In experiments on Ga1.5Al0.5O3 (alloy, monoclinic beta, C2/m), the band gap is 5.15 eV (film, XPS energy loss onset).
Task: estimate the DFT-LDA result for a Hg-for-Ga substitution (site 3 of 3) in ordered Ga1.5Al0.5O3 (R3, no. 146) (1 out of 12).
Answer: calculated widest gap near the Fermi level 2.112 eV and calculated gap between filled and empty levels 0.000 eV

Task: estimate the MACE-MPA-0 (machine-learned potential) result for a neutral Mg-on-Li antisite in Li3Mg3Hg2 (P-6m2, no. 187) (24-atom supercell, referenced to the pure elements).
Answer: formation energy 0.18 eV

Q: What does GGA-PBEsol give for FeCo2 (001) (I4/mmm, no. 139) (10.6-Å-thick slab)?
A: The net magnetic moment is 1.99 μB per atom.

Task: estimate the optB88-vdW result for GaBSb2 (11-20) (P3m1, no. 156) (6.0-Å-thick slab).
Answer: work function 4.27 eV

Q: What does GGA-PBEsol give for GaAl3N4 (P-43m)?
A: The lattice constant a is 4.407 Å.

Task: estimate the r²SCAN result for a neutral Co vacancy in Co2ZrSi2 (Fmmm) (under -1% of biaxial strain in the (110) plane (on the ordered crystal's own axes), 25-atom cell).
Answer: density of states within about 0.4 eV of the Fermi level 0.503 states/eV per atom

Q: What does DFT-LDA give for InGaSc6N8 (Fmm2, no. 42) (remark: doubtful: it includes the strain energy of another functional's geometry)?
A: The energy of mixing from GaSc3N4 and InSc3N4 in the Pmm2 structure is -3.302 meV/atom.

Task: estimate the GGA-PBEsol result for a neutral missing Zn atom in indium gallium zinc oxide (InGaZnO4) (R3m, no. 160) (supercell size: 28 atoms).
Answer: net spin moment of the cell 2 μB and largest spin moment on one atom 0.384 μB

Q: What does PW91 give for 4H-carbon (0001) (slab thickness 4.1 Å, H-passivated)?
A: The surface energy relative to the bulk and H2 molecules is -1.053 J/m².

Q: What does DFT-LDA give for tetragonal scheelite bismuth orthovanadate (001) (I41/a, no. 88) (11.6-Å-thick slab)?
A: The electron affinity is 5.43 eV.

Q: What does DFT-LDA give for the (010) surface of Hf2TaC3 (Immm) (9.1 Å film)?
A: The density of states within about 0.2 eV of the Fermi level is 0.217 states/eV per atom.

Task: estimate the WC result for HfNbO4 (001) (I41/a, no. 88) (7.8-Å-thick slab).
Answer: work function 3.68 eV

Q: What does r²SCAN give for TiSnGeSiO8 (P1) (remark: doubtful: the cell and its end members may not have kept one structure)?
A: The energy of mixing from Sn2GeSiO8 and Ti2GeSiO8 in the C2 structure is 5.100 meV/atom.

Q: What does GGA-PBEsol give for the (11-20) surface of InAlCTe (R3m) (5.3 Å film)?
A: The work function is 4.32 eV.

Task: estimate the r²SCAN result for a thin (110)-oriented layer of Mn2PdNi (about 8 Å thick, orientation given in the ordered crystal's axes, with chromium in place of the outermost manganese).
Answer: net magnetic moment 2.23 μB per atom

Q: What does optB88-vdW give for the (001) surface of Fe2CoPd (Cmcm) (4.0 Å film) (remark: doubtful: it includes the strain energy of another functional's geometry)?
A: The surface energy is 2.13 J/m².

Task: estimate the PBE+D3(BJ) result for ZrTiSe4 (P2/m).
Answer: lattice constant a 5.928 Å, lattice constant b 3.613 Å, lattice constant c 6.265 Å, density 5.630 g/cm³, mean distance to the nearest neighbour 2.586 Å and β of the conventional cell 90.07 °

Q: What does DFT-LDA give for a N-for-C substitution in Si3CGe2 (I-4m2, no. 119) (1 out of 5)?
A: The substitution energy is -2.54 eV.

Task: estimate the GGA-PBEsol result for a thin (110)-oriented layer of tungsten silicide (WSi2) (t ≈ 11 Å, outermost W atoms replaced with Ta).
Answer: work function 3.87 eV

Experiment gives Ta2O5 (phase not stated) an electron affinity of 3.3 eV.
Task: estimate the GGA-PBEsol result for a (010)-oriented surface of tantalum(V) oxide (Ta2O5) (Pmmn, no. 59) (19.5-Å-thick slab).
Answer: electron affinity 4.77 eV

Task: estimate the GGA-PBEsol result for SrAl2Si2 (11-20) (P-3m1, no. 164) (10.4-Å-thick slab).
Answer: surface energy 0.89 J/m²

Q: What does GGA-PBE give for an In-for-Ge substitution (site 1 of 2) in HfGe2SiO8 (Pmmm, no. 47) (1 out of 6) (remark: doubtful)?
A: The substitution energy is 1.67 eV.

Task: estimate the rev-vdW-DF2 result for a neutral Ge-on-Se antisite (next to 3 Sb) in GeSb2Se4 (R3m) (28-atom cell, from the pure elements).
Answer: formation energy 1.08 eV

Q: What does DFT-LDA give for the (111) surface of L12 Ni3Fe (Pm-3m) (6.0 Å film)?
A: The density of states within about 0.2 eV of the Fermi level is 0.990 states/eV per atom and the largest spin moment on one atom is 2.825 μB.

Task: estimate the GGA-PBEsol result for a 2D slab of ordered MoSe1.5Te0.5.
Answer: mean distance to the nearest neighbour 2.546 Å, height between the outermost atoms 3.548 Å, lattice constant a 3.324 Å, lattice constant b 5.745 Å and mean distance from Se to its 3 nearest neighbours 2.519 Å

Task: estimate the PBEsol+D3(BJ) result for P substituting for O (site 1 of 4) in GeSi3O8 (P2/m) (6.25% P).
Answer: net spin moment of the cell 0.995 μB and largest spin moment on one atom 0.282 μB

Task: estimate the r2SCAN+D3(BJ) result for Bi3SbS2TeSe3 (Cm, no. 8).
Answer: mean spacing of the layers 9.724 Å

Task: estimate the GGA-PBE result for a neutral Au-on-Ag antisite in AuAg (R-3m, no. 166) (32-site supercell, μ_Au at the Au-rich limit).
Answer: formation energy -0.09 eV

Task: estimate the DFT-LDA result for the (100) surface of Na4MgTe2Cl2 (I4/mmm) (5.9 Å film).
Answer: calculated smallest direct gap 2.038 eV

Q: What does GGA-PBE give for a neutral Co vacancy in Co3Fe (Pm-3m) (32-atom cell)?
A: The density of states within about 0.4 eV of the Fermi level is 1.183 states/eV per atom, the spin polarisation near the Fermi level is -38.46 %, the net spin moment of the cell is 55.96 μB and the largest spin moment on one atom is 2.516 μB.

Task: estimate the SevenNet-0 (machine-learned potential) result for a Cr-for-W substitution in WMo2 (P-3m1, no. 164) (1 out of 9).
Answer: substitution energy 0.03 eV

Task: estimate the DFT-LDA result for InGa4AlSb6 (Pm, no. 6).
Answer: mean distance from In to its 4 nearest neighbours 2.753 Å and mean distance from Ga to its 4 nearest neighbours 2.636 Å